With PET-OMat-S (machine-learned potential), we obtain for tetragonal Ag9Au [P4/mmm, No. 123] a volume per atom of 18 A^3/atom. With hybrid DFT (HSE06), we obtain for CaNi2Sn2O7 [I4/mmm] (remark: not the ground state) a volume per atom of 12 A^3/atom. With r2SCAN+rVV10, we obtain for NaSnI3 [Cmc21] a volume per atom of 39 A^3/atom. With vdW-DF-cx, we obtain for LaRhSi [P4/nmm] (remark: doubtful: it relaxed to a cell whose proportions differ from the given one's by over 8%) a volume per atom of 21 A^3/atom. In the lab, unstrained Li3N (P6/mmm) shows a volume of 11.36 Å³/atom (diffraction). With DFT (PBEsol), we obtain for Li3N [Pm-3m] (+1% uniaxial strain along [001]) a volume per atom of 14 A^3/atom. With DFT-LDA, we obtain for SnGe3Pb8 [P3m1] a volume per atom of 35 A^3/atom. Calculations on orthorhombic BaCuGe3 [Fmm2, No. 42] with DFT (r2SCAN) yield a volume per atom of 21 A^3/atom. Calculations on tetragonal MgIn2Se4 [P-42m, No. 111] with PET-OMAD-S (machine-learned potential) yield a volume per atom of 28 A^3/atom. Calculations on monoclinic Zn2SSe [C2, No. 5] with MS1 yield a volume per atom of 21 A^3/atom. With DFT (PBEsol), we obtain for CaCo2O6 [P-31m] (+1.5% uniaxial strain along [11-20]) a volume per atom of 11 A^3/atom. Calculations on orthorhombic Pt4AgTi5 [Pmmm, No. 47] with EAM (force field) yield a volume per atom of 16 A^3/atom. With SOGGA, we obtain for rhombohedral Zr2CrFe3 [R-3m, No. 166] (remark: not the ground state) a volume per atom of 14 A^3/atom.